compound; symmetry; case; theory; result; experiment
PbSi2C3; Imm2; P substituting for Si, 1/10 substitution; DFT-PBE; "a-axis lattice constant 3.250 Å; cell parameter along the b axis 9.948 Å; c lattice constant 4.695 Å; mean dopant-site bond length (CN = 4) 1.838 Å; change in cell volume per atom -0.441 %"; -
SnGe2N4; P21/m; Al substituting for Ge (site 2 of 2), 1/8 substitution; DFT (r2SCAN); "a-axis lattice constant 8.296 Å; cell parameter along the b axis 3.186 Å; c lattice constant 8.347 Å; mean dopant-site bond length (CN = 4) 1.863 Å; change in cell volume per atom 0.323 %"; -
CsCl-type ScRh; -; -; DFT (r2SCAN); a-axis lattice constant 3.211 Å; a = 3.206 Å (experimental lattice constant quoted from earlier work)
MoSi2-type AlAu2; I4/mmm; -; DFT-PBEsol; "a-axis lattice constant 3.327 Å; crystal density 14.30 g/cc; mean NN distance 2.728 Å; minimum interatomic distance 2.728 Å"; -
WMoSi4; C2/m; -; DFT-PBE; "a-axis lattice constant 8.513 Å; cell parameter along the b axis 3.226 Å; c lattice constant 6.451 Å; crystal density 7.944 g/cc; mean NN distance 2.612 Å; β (conventional cell) 112.3 degrees"; -
ordered Ta0.75Nb0.25N; Pm; Zr substituting for Ta (site 1 of 3), 8.33% Zr substitution; DFT-PBE; "a-axis lattice constant 5.656 Å; cell parameter along the b axis 3.238 Å; c lattice constant 5.751 Å; mean dopant-site bond length (CN = 4) 2.197 Å; change in cell volume per atom 1.077 %"; -
Si7C; R3; Al substituting for C, 1 in 4; DFT (r2SCAN); "a-axis lattice constant 8.972 Å; c lattice constant 5.659 Å; mean dopant-site bond length (CN = 4) 2.448 Å; change in cell volume per atom 3.600 %"; -
RhCo2; P-3m1; -; DFT-PBE; "a-axis lattice constant 2.612 Å; c lattice constant 6.263 Å; crystal density 9.905 g/cc; mean NN distance 2.514 Å; minimum interatomic distance 2.465 Å"; -
MgCdZn2O4; P3m1; -; DFT-PBEsol; "a-axis lattice constant 3.316 Å; c lattice constant 10.82 Å"; -
zircon-type HfSiO4; -; -; DFT-PBE; "a-axis lattice constant 6.646 Å; c lattice constant 6.014 Å; crystal density 6.766 g/cc; mean NN distance 1.722 Å; mean bond length at the Hf site for 8-fold coordination 2.207 Å"; a = 6.572, c = 5.963 Å (zircon), density = 6.97 g/cm³ (hafnon, calculated from X-ray cell, synthetic)
Sc2Sb2Se3Te3; -; sheet; DFT-PBEsol; "a-axis lattice constant 3.989 Å; cell parameter along the b axis 7.128 Å; mean NN distance 2.755 Å; geometric thickness (center to center of the outermost atoms) 6.847 Å; mean bond length at the Se site for 3-fold coordination 2.724 Å"; -
ZnGeN2; P3m1; -; DFT-PBE; "a-axis lattice constant 3.214 Å; c lattice constant 5.357 Å"; -
ordered Sr0.25Ca0.75Mg2; P3m1; -; DFT-PBEsol; "a-axis lattice constant 6.250 Å; c lattice constant 10.04 Å"; -
Zr4WC5; R-3m; -; DFT-PBE; "a-axis lattice constant 3.275 Å; c lattice constant 40.15 Å"; -
ordered Cd0.75Zn0.25S; P-43m; -; DFT (r2SCAN); a-axis lattice constant 5.761 Å; -
W2MoSi6; C222; Nb substituting for W, 12.5% Nb substitution; DFT-PBE; "a-axis lattice constant 4.635 Å; cell parameter along the b axis 8.046 Å; c lattice constant 6.614 Å; mean dopant-site bond length (CN = 10) 2.649 Å; change in cell volume per atom 0.582 %"; -
monoclinic HfO2; P21/c; -; DFT-PBE; "a-axis lattice constant 5.164 Å; cell parameter along the b axis 5.208 Å; c lattice constant 5.346 Å"; a = 5.116, b = 5.172, c = 5.295 Å (on the paper's own axes)
InGaSb2; Cm; Se substituting for Sb (next to 1 Ga and 3 In), under +2% of biaxial strain in the (11-20) plane ({110} on the underlying cubic axes), 1 in 18; DFT-PBEsol; "a-axis lattice constant 7.889 Å; cell parameter along the b axis 4.396 Å; c lattice constant 7.911 Å; mean dopant-site bond length (CN = 4) 2.736 Å; change in cell volume per atom -0.297 %"; -
ordered NaCl0.75Br0.25; Immm; Mg substituting for Na (site 1 of 3), 6.25% Mg doping, -0.75% biaxial strain in the (100) plane; DFT-PBE; "a-axis lattice constant 5.738 Å; cell parameter along the b axis 5.886 Å; c lattice constant 11.45 Å; mean dopant-site bond length (CN = 6) 2.694 Å; change in cell volume per atom 0.892 %"; -
ordered AlAs0.5Sb0.5; Pmn21; Se substituting for As, 1/8 substitution; DFT-PBEsol; "a-axis lattice constant 4.230 Å; cell parameter along the b axis 8.388 Å; c lattice constant 5.860 Å; mean dopant-site bond length (CN = 4) 2.573 Å; change in cell volume per atom 0.203 %"; -
IrPd2NiGe2; P4/nmm; -; DFT-PBEsol; "a-axis lattice constant 3.716 Å; c lattice constant 12.51 Å"; -
ScGa2AlO6; R3; -; DFT-PBE; "a-axis lattice constant 5.066 Å; c lattice constant 13.70 Å; crystal density 5.030 g/cc; mean NN distance 1.937 Å; mean bond length at the Ga site for 6-fold coordination 2.035 Å"; -
ordered Hf0.5Zr0.5N; P4/mmm; -; DFT-PBEsol; "a-axis lattice constant 3.197 Å; c lattice constant 4.526 Å; crystal density 10.69 g/cc; mean NN distance 2.260 Å; minimum interatomic distance 2.260 Å"; -
In2AlPAs2; P3m1; Sn substituting for In (next to 1 As and 3 P), 1 in 8; DFT-PBE; "a-axis lattice constant 4.235 Å; c lattice constant 10.35 Å; mean dopant-site bond length (CN = 4) 2.635 Å; change in cell volume per atom 1.425 %"; -